NaMn₃O₆ (space group C2/m) by r2SCAN -> enthalpy of formation -2.05 eV per atom
Mg₂LaZnAs₃ (space group P6₃/mmc) by HSEsol -> computed minimum direct energy gap 1.557 eV
GaAlSe2 (space group P-6m2), -2% biaxial strain in the (0001) plane by HSE06+D3 -> lattice strain perpendicular to the (0001) planes 0.892 %
Ca₂NiPdO₆ (space group R3) by CAM-B3LYP -> computed bandgap 5.91 eV
TaCo (space group Cmcm) by PBEsol+DMFT -> largest persistent d-electron local moment in the paramagnet 0.067 Bohr magnetons, maximum instantaneous local moment of a d shell 1.435 Bohr magnetons, quasiparticle mass enhancement factor m*/m_b 1.178
TiW7 (space group P4/mmm) by SevenNet-l3i5 (machine-learned potential) -> enthalpy of formation -0.03 eV per atom
Ba₄Zr₃TiO₁₂ (space group P4/mmm), pressure: 2 GPa by r2SCAN -> volumetric change -1.159 %
Au₂InBi (space group Pmmm) by r2SCAN (remark: without LO-TO splitting) -> highest-frequency Γ mode without LO–TO splitting 113 cm⁻¹
CrWN₂ (space group Cm), under biaxial strain of -1.5% in the (001) plane by HSE06 -> highest spin magnetic moment among all atomic sites 3.115 Bohr magnetons
ordered VS₀.₅Se₁.₅ (space group Pmn2₁) by r2SCAN+rVV10 -> largest Se–ligand distance in the first coordination shell 2.580 Å
NaUSe₄ (space group R-3m) by LDA -> mean atomic volume 23.9 Å3/atom
Ge₇S₃SeTe₃ (space group R3m) by r2SCAN -> mean atomic volume 24.2 Å3/atom
ScZr₄TiGe₄ (space group P4/m) by PBEsol -> lowest optical-branch frequency at the BZ center (negative for an imaginary mode) 117.2 cm⁻¹
Ba2FeTaO6 (space group P4/mmm), -1.6% biaxial strain in the (001) plane by r2SCAN (remark: not the ground state) -> mean atomic volume 13.3 Å3/atom
Sc₃CoAg₂ (space group P4/mmm) by TPSS -> computed bandgap 0.00 eV
C₂H₉N₄O₄As (space group Cc), at the lattice parameters of C₂H₉N₄O₄P by r2SCAN+rVV10 (remark: doubtful) -> CBM effective mass 3.44 mₑ
zinc silicon arsenide (ZnSiAs₂) (space group I-42d), at the lattice parameters of SnSiAs₂ by r2SCAN -> computed bandgap 0.00 eV; vs lab value: unstrained ZnSiAs2 (chalcopyrite, I-42d): band gap = 1.74 eV (300 K)
ordered MnSe₀.₂Te₀.₈ (space group I-4m2) by PBEsol (remark: not the ground state) -> lowest optical-branch frequency at the BZ center (negative for an imaginary mode) 30.75 cm⁻¹
Cu₈Si (space group I4/mmm) by MS-B86bl (remark: doubtful: it includes the strain energy of another functional's geometry) -> enthalpy of formation -0.04 eV per atom
Rb₃NaAu₂As₂ (space group Pm) by LDA -> computed minimum direct energy gap 0.803 eV
PdAu₆Al (space group I4/mmm) by PBEsol -> bulk modulus K 172 GPa
Ag₂CuIn (space group P4/mmm) by r2SCAN (remark: doubtful) -> ⟨v_F⟩ 12.41 10⁵ m/s
Cs2Rb2TeSe (space group C2/c), Imm2 order by r2SCAN -> mean atomic volume 51.2 Å3/atom
C26H26Br2N2Te3 (space group P-1) by OFR2 (remark: doubtful: the result may have an error that comes from the set-up or the analysis) -> CBM effective mass 1.82 mₑ
TiPdNiAl (space group P-6m2) by PBEsol -> enthalpy of formation -0.61 eV per atom
PbMgSSe (space group R-3m) by AM05 (remark: doubtful: it includes the strain energy of another functional's geometry) -> enthalpy of formation -0.92 eV per atom
Mo₃Co₄Sn₂ (space group P-3m1), [1-100]–[0001] shear strain: +1.12% by SCAN+rVV10 -> magnetic moment 0.75 μ_B/atom
CAuClSe (space group Cmcm), under biaxial strain of -0.5% in the (010) plane by r2SCAN+D3(BJ) -> computed bandgap 1.92 eV
HfZrTiN₃ (space group Cm) by optB88-vdW -> average DOS within approximately ±0.4 eV of the Fermi level 0.356 states/eV per atom
MnAlSbS (space group R3m) by PBEsol (remark: not the ground state) -> enthalpy of formation -0.23 eV per atom
C₂₀H₈N₂S₄ (space group P2₁), pressure: 1.5 GPa by rev-vdW-DF2 -> mean atomic volume 11.0 Å3/atom; vs lab value: C20H8N2S4 (P21) at ambient pressure: volume = 12.16 Å³/atom (298 K, diffraction)
Sr₂Os₄GeP₃ (space group Amm2), pressure: 9 GPa by r2SCAN -> average DOS within approximately ±0.2 eV of the Fermi level 0.339 states/eV per atom